Simulation summary

We ran DFT (PBE) on trigonal Te and found that its shear modulus (Hill average) is 15.36 GPa, its Young's modulus (Hill average) is 37.28 GPa, its elastic constant C11 is 30.23 GPa, its elastic constant C12 is 7.04 GPa and its elastic constant C13 is 20.70 GPa. When it is measured, the shear modulus is 16 GPa (trigonal), the Young's modulus is 39 GPa, the C11 is 34.4 GPa (trigonal, single crystal, 298 K), the C12 is 9 GPa (single crystal, 293 K, ultrasonic) and the C13 is 25 GPa (single crystal, 295 K, sound velocity).
When monoclinic W4S5Se3 (Pm, #6) (Pm ordered phase, 45% dissimilar pairs) is calculated with PBE+D3(BJ), the density is 8.526 g/cm³, the mean distance to the nearest neighbour is 2.438 Å, the lattice constant a is 5.538 Å, the lattice constant b is 3.201 Å, the lattice constant c is 12.44 Å and the β of the conventional cell is 90.47 °.
We ran DFT (PBEsol) on triclinic SbNbO4 (P-1, #2) (remark: doubtful: it relaxed to a cell whose proportions differ from the given one's by over 8%) and found that its static dielectric constant is 37.0.
We ran DFT (PBEsol) on monoclinic Mg2InAl3O8 (Cm, #8) ((100) biaxial strain, ε = -2.4%) and found that its lattice constant a is 17.07 Å, its lattice constant b is 3.100 Å, its lattice constant c is 5.403 Å, its density is 4.351 g/cm³, its mean distance to the nearest neighbour is 1.896 Å and its shortest distance from Al to its first shell of neighbours is 1.784 Å.
We ran DFT-LDA on trigonal V2SeTe3 (P3m1, #156) and found that its density of states within about 0.2 eV of the Fermi level is 0.908 states/eV per atom, its spin polarisation near the Fermi level is -12.49 % and its largest spin moment on one atom is 0.490 μB.
We ran PET-OMat-S (machine-learned potential) on wurtzite GaSb (P63mc) and found that its bulk modulus is 43 GPa. When GaSb (F-43m) is measured, the bulk modulus is 56.2 GPa (300 K, from elastic constants).
When trigonal MgCdNF (P3m1, #156) is calculated with SevenNet-0 (machine-learned potential) (remark: without LO-TO splitting), the highest zone-center phonon frequency is 524 cm⁻¹.
When a nanosheet of GeSnSe4 is calculated with r2SCAN meta-GGA, the ionization potential is 6.00 eV.
When trigonal CaMg2PBi (P3m1, #156) ((11-20) biaxial strain, ε = +3.6%) is calculated with DFT (PBEsol), the energy relative to the unstrained cell is 16.09 meV/atom and the mean in-plane stress, positive in tension is 2.733 GPa.
We ran DFT (PBE) on Nb2GaC MAX phase and found that its volume is 14.6 Å³ per atom.
When tetragonal Na2Ca2AsSb (P4mm, #99) is calculated with DFT (PBE) (remark: doubtful), the mean electron effective mass is 0.48 electron masses.
We ran DFT (PBEsol) on tetragonal PtNiAl2 (P4/mmm, #123) (shear strain of +3.38% between the [010] and [001] directions) and found that its lowest optical phonon at the zone centre (negative if imaginary) is 107.6 cm⁻¹.
We ran rSCAN on hexagonal BaTiTe3 (P63/mmc, #194) and found that its density of states within about 0.2 eV of the Fermi level is 0.397 states/eV per atom.
We ran DFT (PBEsol) on rutile VO2 and found that its elastic constant C13 is 164.5 GPa, its elastic constant C33 is 435.2 GPa, its elastic constant C44 is 135.3 GPa and its Poisson's ratio (Hill average) is 0.293.
We ran DFT (PBEsol) on trigonal GaAl3N4 (P3m1, #156) ((0001) biaxial strain, ε = +1.5%) and found that its mean electron effective mass is 0.26 electron masses.
We ran PW91 on monoclinic GaAlO3 and found that its mean electron effective mass is 0.31 electron masses.
When Li2BiNbO6 (Amm2) (+3% uniaxial strain along [010], other dimensions held) is calculated with B3LYP, the calculated smallest direct gap is 2.208 eV.
When rhombohedral PbCdSSe (R3m, #160) ((0001) biaxial strain, ε = +3%) is calculated with LAK, the hole mass (harmonic mean over directions) is 0.632 m_e.
When trigonal Zn4S3Se (P3m1, #156) ((11-20) biaxial strain, ε = +1.5%) is calculated with HSE06@PBE, the calculated smallest direct gap is 2.505 eV.
When trigonal CaSnPbCl6 (P312, #149) is calculated with DFT (PBEsol), the calculated band gap is 2.78 eV.
We ran DFT (PBEsol) on orthorhombic Ti2SnSiO8 (Pmmm, #47) and found that its formation energy is -2.60 eV per atom.
We ran DFT (PBEsol) on rhombohedral In2As2AlP5 (R3m, #160) and found that its density is 4.101 g/cm³, its mean distance to the nearest neighbour is 2.418 Å, its lattice constant a is 4.251 Å, its lattice constant c is 43.57 Å and its mean distance from the As site to its 4 nearest neighbours is 2.427 Å.
We ran DFT (PBE) on rock salt NbC and found that its density of states within about 0.2 eV of the Fermi level is 0.371 states/eV per atom and its mean Fermi velocity is 8.034 10⁵ m/s.
We ran r2SCAN meta-GGA on orthorhombic GaAlPSb (Pmm2, #25) and found that its volume is 24.5 Å³ per atom.